First-principles data

PBE+D3 gives LuCd<sub>4</sub>O<sub>10</sub>B<sub>3</sub> (Cm) a volume of 11.9 Å³ per atom. Measurements on LuCd4O10B3 (Cm) find a volume of 11.77 Å³/atom (293 K, diffraction).